DFT results

We ran HSE06 hybrid DFT on trigonal Se3O4 [#152] and found that its calculated minimum direct energy gap is 2.38 eV and its calculated band gap in the presence of spin-orbit coupling is 2.16 eV.
We ran PBEsol, with the gap widened to HSE06's on orthorhombic BeZnSe2 [#26] (carriers: holes) and found that its electronic dielectric constant with a scissor shift to the HSE06 band gap is 5.7 and its static permittivity εs (HSE06-corrected band gap) is 8.2.
We ran r2SCAN meta-GGA on tetragonal Al2NbTa [#139] and found that its average volume per atom is 16.6 Å^3/atom.
When galenobismutite (Bi2PbS4) is calculated with HSE06 with spin-orbit coupling, the difference between the direct and fundamental band gaps (HSE06+SOC) is 0.10 eV and the SOC-induced band gap narrowing (HSE06) is 0.48 eV.
We ran r²SCAN+rVV10 on orthorhombic Sn2MnVSb2 [#22] and found that its average volume per atom is 20.5 Å^3/atom.
When monoclinic TiSb2 [#12] is calculated with GGA-PBEsol, the average volume per atom is 21.7 Å^3/atom. Experimentally, TiSb2 (I4/mcm) has a volume of 21.51 Å³/atom (293 K, diffraction).
When orthorhombic Al2ScLi3C3 [#44] is calculated with r2SCAN meta-GGA, the calculated minimum direct energy gap is 1.30 eV.
When triclinic SnBe6Zn6CuS14 [#1] is calculated with r²SCANh, the average volume per atom is 17.6 Å^3/atom.
We ran HSE06 hybrid DFT on monoclinic Ga3Na3Te2O12 [#3] and found that its calculated minimum direct energy gap is 4.35 eV.
When the triclinic TcSn4Hg3Ag7LiTe8Se8(-111) surface [#1] is calculated with r²SCAN+rVV10 (remark: may be polar), the surface energy is 0.35 J/m^2.
When rhombohedral ScKSeS [#160] is calculated with HSE06 hybrid DFT, the calculated minimum direct energy gap is 3.28 eV and the calculated band gap in the presence of spin-orbit coupling is 2.29 eV.
We ran r2SCAN meta-GGA on La3Co4Si2B2I [I-4m2] and found that its heat of formation is -0.64 eV/atom.